Compound; Space group; Case; expt.; Method; Remark; Volume per atom [A^3/atom]
cubic ordered Cd0.5Zn0.5; Pm-3m; -; -; HSE12s; -; 19.2
tetragonal Pt3Ni3GeSi2; I-4m2; at 2 GPa; -; DFT-r2SCAN; -; 14.2
monoclinic Ag4NiIn3; P2/m; +1% biaxial strain in the (100) plane; -; DFT-r2SCAN; -; 18.7
Mg2ZnS2Se; I4mm; -; -; DFT-r2SCAN; -; 18.1
anti-Ruddlesden–Popper Ca4Bi2O; -; -; -; DFT-r2SCAN; -; 26.6
tetragonal Nd2CuO4; I4/mmm; at 1.5 GPa; Nd2CuO4 (I4/mmm) at ambient pressure: volume 13.53 Å³/atom (diffraction); PET-OMat-S (machine-learned potential); -; 13.7
hexagonal HfNbMo2S8; P-6m2; -; -; r2SCAN+D3(BJ); -; 19.2
TaNi3; P63/mmc; -; TaNi3 (Pmmn): volume 12.34 Å³/atom (diffraction); DFT-HSE06; -; 11.9
hexagonal Ca3PdGa3Sn2; P-62m; -; -; PET-MAD-S 1.6 (machine-learned potential); -; 22.8
UCoGa5; P4/mmm; -; volume 17.21 Å³/atom (diffraction); PET-OMat-S (machine-learned potential); -; 17.4
ψ-Au3In2; -; -; -; DFT-PBEsol; -; 20.8
Cr8Co; I4/mmm; +4.5% biaxial strain in the (001) plane; -; DFT-r2SCAN; doubtful; 12.1
tetragonal Ti4Pt5Pd; P4/mmm; -; -; DFT-r2SCAN; -; 15.2
orthorhombic Ni5B2; Cmmm; spins ferromagnetic; -; DFT-r2SCAN; -; 9.1
rhombohedral AuAgCu2In; R3m; -; -; MACE-MPA-0 (machine-learned potential); -; 17.1
monoclinic Y4ZnPdAu2Al8; Cm; -3% uniaxial strain along [001]; -; PET-OMat-S (machine-learned potential); -; 19.1
LaNiO2; P4/mmm; -; -; OFR2; -; 12.8
rhombohedral NaSc2BiO6; R3; -; -; DFT-HSE06; -; 12.8
monoclinic CrCl2; P2_1; -; CrCl2 (Pnnm): volume 23.00 Å³/atom (diffraction); r2SCAN+rVV10; -; 22.4
monoclinic BaSrTiSe4; P2_1/m; -; -; DFT-r2SCAN; -; 30.7
C12H8N2Te4; P-1; at 0.5 GPa; -; HSE06+D3(BJ); doubtful: the cell isn't fully relaxed; 12.2
orthorhombic InGa5Sb3As3; Pmm2; -; -; DFT-r2SCAN; -; 26.7
orthorhombic Ta5Mo; Cmmm; at 16 GPa; -; EAM (force field); -; 16.4
tetragonal BaSr2Ca3; P4/mmm; -; -; DFT-HSE06; -; 52.3